Simulation summary

SiN3Cl [P21/m] / PBE0 / calculated Eg (direct): 3.851 eV
monoclinic copper germanium sulphide, +1.6% [001] uniaxial strain, lateral dimensions fixed / DFT-PBEsol (remark: doubtful: the gap is so narrow that the bands may be crossed or inverted) / calculated Eg (direct): 0.138 eV; vs lab value: unstrained Cu2GeS3 (Cc): band gap 1.65 eV (powder, 295 K, quantum-efficiency edge)
HP3-silicon(IV) sulfide, biaxially strained by +1.6% in the (001) plane, cell otherwise fixed / hybrid DFT (HSE06) / calculated Eg (direct): 4.470 eV
yttrium sulfide fluoride [Pnma], biaxially strained by -2% in the (001) plane / M08-SO / calculated Eg (direct): 6.890 eV